{"formula": "Pt7NiGe2Si6", "sg": "No. 6", "xc": "DFT (LDA)", "volume [Å³ per atom]": 14.7}
{"formula": "Co2Cu", "sg": "No. 140", "case": "at 3 gigapascals", "xc": "PET-OMat-S (machine-learned potential)", "volume [Å³ per atom]": 11.6}
{"formula": "GeSnO3", "sg": "No. 38", "xc": "DFT-PBEsol", "volume [Å³ per atom]": 13.2}
{"formula": "HfSSe", "sg": "P3m1", "xc": "DFT (LDA)", "volume [Å³ per atom]": 22.2}
{"formula": "CdHg2Te3", "sg": "No. 44", "case": "(001) plane strained biaxially by -1.2%", "xc": "DFT-PBEsol", "volume [Å³ per atom]": 34.2}
{"formula": "cubic K2SnCl6", "xc": "PET-OMat-S (machine-learned potential)", "volume [Å³ per atom]": 30.0, "expt.": "volume 27.64 Å³/atom (diffraction)"}
{"formula": "4H-SiC", "case": "under uniaxial strain of +1% in the [0001] direction", "xc": "DFT (r2SCAN)", "volume [Å³ per atom]": 10.4, "expt.": "unstrained SiC (24-layer polytype, R3m): volume 10.37 Å³/atom (diffraction)"}
{"formula": "HfZr2VN4", "sg": "No. 25", "xc": "DFT (LDA)", "remark": "doubtful", "volume [Å³ per atom]": 10.8}
{"formula": "Li2MgSb2O7", "sg": "No. 139", "xc": "DFT-PBE", "volume [Å³ per atom]": 11.8}
{"formula": "anduoite (RuAs2)", "case": "(001) plane strained biaxially by +2%", "xc": "SevenNet-l3i5+D3(BJ) (machine-learned potential)", "volume [Å³ per atom]": 17.1, "expt.": "unstrained RuAs2 (Pnnm): volume 16.61 Å³/atom (diffraction)"}
{"formula": "RbAu3AsI", "sg": "No. 156", "xc": "DFT-PBE", "volume [Å³ per atom]": 35.7}
{"formula": "ScGdCuO4", "sg": "No. 63", "xc": "DFT-PBEsol", "volume [Å³ per atom]": 11.6}